Calculated properties

With DFT-r2SCAN, we obtain for Zr2O(PO4)2 (space group Cmce) a volume per atom of 13.3 Å³ per atom. In experiments on Zr2O(PO4)2 (Cmce), the volume is 13.06 Å³/atom (diffraction).
With r2SCAN+rVV10, we obtain for rhombohedral PuCe₃Li₃Se₈ (space group R3̄m) a volume per atom of 26.1 Å³ per atom.
Calculations on orthorhombic GaSm₄SbS₉ (space group Aea2) with DFT-r2SCAN yield a volume per atom of 23.0 Å³ per atom. Experiment gives GaSm4SbS9 (Aea2) a volume of 22.52 Å³/atom (293 K, diffraction).
Calculations on orthorhombic FeC₆N₂H₄Br₂ (space group Pmc2₁) with r2SCAN+rVV10 yield a volume per atom of 14.3 Å³ per atom. When FeC6N2H4Br2 (Pmc21) is measured, the volume is 14.87 Å³/atom (298 K, diffraction).